{"compound": "MgZn3S4", "space_group": "Pm", "method": "HSE06", "calculated electronic band gap [eV]": 3.53, "experiment": "Zn0.75Mg0.25S (alloy, P63mc): band gap = 3.95 eV (film, 300 K, optical transmission)"}